{"compound": "monoclinic Mg2B2O5", "method": "r2SCAN meta-GGA", "formation energy [eV/atom]": -2.8}
{"compound": "cubic Cu3B7O12", "space_group": "No. 219", "method": "r²SCAN+U", "density [g/cm³]": 3.24, "energy above competing phases [meV/atom]": 60}
{"compound": "tetragonal Na18Mg18RhSnBi16", "space_group": "No. 99", "method": "r²SCAN+rVV10", "density [g/cm³]": 4.86, "energy above competing phases [meV/atom]": 51, "cohesive energy [eV/atom]": 2.37, "states at Fermi level [per eV per atom]": 0.14}
{"compound": "tetragonal K2MgTe2", "space_group": "No. 115", "method": "r²SCAN+rVV10", "computed band gap [eV]": 2.1}
{"compound": "tetragonal LaAgOS", "space_group": "No. 129", "method": "DD-RSH-CAM with spin-orbit coupling", "computed excess of the least direct gap over the band gap by DD-RSH-CAM [eV]": 0.00}
{"compound": "Bi2MgO4", "space_group": "R-3m", "method": "r²SCAN+rVV10", "shear modulus [GPa]": 24, "Young's modulus [GPa]": 64}
{"compound": "rhombohedral CrRhO3", "space_group": "No. 155", "method": "HSE06 hybrid DFT", "net magnetic moment [μB/atom]": 0.0}
{"compound": "SrCa4O5", "space_group": "C2/m", "method": "r2SCAN meta-GGA", "elongation of the equilibrium shape": 1.01, "flatness of the equilibrium shape": 1, "share of the equilibrium shape on its main form of face [%]": 67, "mean surface energy of the equilibrium shape [J/m²]": 0.73, "formation energy of a 5 nm particle [eV per atom]": -3.052, "sphericity of the equilibrium shape": 0.81}
{"compound": "calcio-olivine (Ca2SiO4)", "system": "site: Ca2", "method": "an estimate of Ce³⁺'s light (PBEsol ΔSCF and a learned potential's force constants)", "estimated Stokes shift of Ce³⁺ [eV]": 0.31, "estimated width of each of Ce³⁺'s two emission bands at 300 K [meV]": 236}
{"compound": "CuB2O4", "space_group": "I-4", "system": "(123) surface", "method": "r²SCAN+U", "remark": "may be polar", "surface energy [J/m2]": 1.0}
{"compound": "tetragonal Ac2MgSiN4", "space_group": "No. 82", "method": "r²SCAN+rVV10", "formation energy [eV/atom]": -1.2}
{"compound": "full-Heusler Co2FeSn", "method": "r2SCAN meta-GGA", "formation energy [eV/atom]": -0.1}